DFT results

When rhombohedral Ca3UO6 (space group R-3) is calculated with r2SCAN meta-GGA, the net magnetic moment μ is 0.00 Bohr magnetons per atom.
We ran DFT (PBE) on MnRh2Be (space group P4/mmm) and found that its maximum local magnetic moment is 3.10 μB, its magnetization is 0.00 T, its unsigned degree of spin polarisation at E_F is 0.0 % and its min(E_non-FM) − E_FM is -213 meV per magnetic atom.
When rhombohedral Ni2ScSbO6 (space group R3) is calculated with r2SCAN+U, the maximum local magnetic moment is 1.68 μB, the magnetization is 0.00 T and the min(E_non-FM) − E_FM is -15 meV per magnetic atom. In experiments on it, the ordered moment is 1.72 μB (for Ni, 4 K, neutron powder diffraction).
When cubic Cs3Sb (space group Fm-3m) is calculated with the RPA on the volume (on PBEsol's orbitals), the RPA atomic volume is 46.76 Å^3/atom.